Computed values

According to SevenNet-l3i5+D3(BJ) (machine-learned potential), B2 RbI has a volume of 42 Å³/atom. As measured, RbI (Fm-3m) has a volume of 49.47 Å³/atom (diffraction).
According to SevenNet-0 (machine-learned potential), Sn3SiGe5C9 (P31m) (-1% equibiaxial strain in (0001)) has a volume of 13 Å³/atom.